Computed values

In substituting for Ge in SiGeO4 (Cmmm) (under -2.25% of biaxial strain in the (001) plane ({001} on the underlying tetragonal axes), 1 in 4) was studied in PBEsol, where its calculated largest energy gap near the Fermi level equals 3.396 eV and its calculated electronic gap between occupied and empty levels equals 0.000 eV.
hexagonal AlI₃O₉ (P6₃) was studied in SevenNet-0+D3(BJ) (machine-learned potential), where its E_form equals -1.05 eV per atom.
In experiments on Bi2PbTe4 (R-3m), the band gap is 0.23 eV (an indirect gap, at 17 K, by angle-resolved photoemission, on a single crystal). Within HSE06, a 2D form of rucklidgeite (Bi₂PbTe₄) (R3̄m) (1L) is found to have a calculated bandgap energy of 1.44 eV.
Within PBE, the (112̄0) facet of trigonal Al₂GaCo₂ (P3m1) (8.0 Å thin film) (remark: doubtful: it includes the strain energy of another functional's geometry) is found to have a surface energy per unit area of 1.74 J/m2.
Sb2NbAsO10 (Amm2) was studied in MACE-MPA-0 (machine-learned potential), where its average volume per atom equals 16.2 Å^3/atom.
Within rSCAN, a neutral Hf-on-Zr antisite (site 3 of 3) in HfZr3O8 (P1) (36-atom cell, from the pure elements) (remark: doubtful: it includes the strain energy of another functional's geometry) is found to have a defect formation energy of -0.35 eV.
Measurements on InAgTe2 (I-42d) find a volume of 33.02 Å³/atom (diffraction). Within PET-OMAD-S (machine-learned potential), rhombohedral InAgTe₂ (R3m) is found to have an average volume per atom of 33.3 Å^3/atom.
Within RPBE, the (112̄0) facet of rhombohedral TiAu₂MgGe₂ (R3m) (8.6 Å thin film) is found to have a calculated bandgap energy of 0.00 eV.
Within PBE, the (100) facet of orthorhombic Ga₃In₂N₂As₃ (Imm2) (3.9 Å thin film) is found to have a surface energy per unit area of 0.38 J/m2.
Within rev-vdW-DF2, a 2D form of rhombohedral GeSb₂Se₄ (R3m) (1L) (remark: doubtful) is found to have an electron affinity of 4.97 eV.
Within B3LYP, a neutral vacant P site (VP) (next to 1 Ga and 3 In) in trigonal GaIn₂P₃ (P3m1) (biaxially strained by +0.5% in the (0001) plane ({111} in cubic notation), cell of 24 atoms) (remark: doubtful) is found to have a total spin magnetic moment of the cell of 0.500 μ_B and a max. atomic spin moment m_s of 0.061 μ_B.
Within WC, a C substitutional on B (CB) in hexagonal CrTiB₄ (P6/mmm) (with 25% carbon) is found to have a density of electronic states g(E) within roughly 0.4 eV on either side of the Fermi level of 0.468 states/eV per atom, a spin polarisation near the Fermi level of 47.94 %, a total spin magnetic moment of the cell of 2.527 μ_B and a max. atomic spin moment m_s of 2.219 μ_B.
Within PET-OMat-S (machine-learned potential), tetragonal W₃Ge₂Si₄ (I4/mmm) is found to have an E_form of -0.17 eV per atom.
Within MACE-MPA-0 (machine-learned potential), Ge substituting for Ga in PtGa2 (I4/mmm) (under -0.8% of biaxial strain in the (001) plane, 1 in 16) is found to have an energy of substitution of 0.30 eV.
Within PBEsol, the (111) facet of antifluorite SnMg₂ (11.8 Å thin film) is found to have an ionization potential (IP) of 3.45 eV.
Within HSE06@PBE, the (112̄0) facet of trigonal AlGa₂P₃ (P3m1) (3.9 Å thin film) is found to have an ionization potential (IP) of 6.22 eV.
Within PET-OMat-S (machine-learned potential), a neutral P vacancy (site 1 of 6) in InGaP2 (P3m1) (36-atom cell, from the pure elements) is found to have a defect formation energy of 1.89 eV.
Within LDA, rhombohedral Sn₂CGe (R3m) is found to have an average volume per atom of 21.3 Å^3/atom.
A Ta substitutional on Mo (TaMo) (site 4 of 4) in monoclinic ordered MoS₁.₅Se₀.₅ (Cm) (with 25% tantalum) was studied in PBE+D3(BJ), where its cell length a equals 24.94 Å, its b-axis length equals 3.220 Å, its lattice parameter c equals 5.582 Å, its doped-site bond distance d_avg, averaged over the 6 nearest neighbours equals 2.477 Å and its volume change per atom equals 1.747 %.
orthorhombic SnHgTi₂ (Pmmm) was studied in PBEsol, where its cell length a equals 2.990 Å, its b-axis length equals 4.128 Å and its lattice parameter c equals 5.899 Å.
A sheet of Bi3SbTe6 (Cm) (1 layer) was studied in HSE03, where its calculated lowest direct bandgap equals 1.421 eV.
Within LDA, a 2D form of tetragonal CuSnO₂ (P4mm) (3-layer stack) is found to have a cleavage energy of 0.30 J/m2.
As measured, NiGe (Pnma) has a volume of 13.40 Å³/atom (diffraction). Within PBEsol, rhombohedral NiGe (R3̄m) is found to have an average volume per atom of 12.8 Å^3/atom.
A Fe substitutional on Ga (FeGa) in orthorhombic ordered In₀.₇₅Ga₀.₂₅P (Amm2) (substitution level 1/4) was studied in SevenNet-l3i5 (machine-learned potential), where its energy of substitution equals 1.09 eV.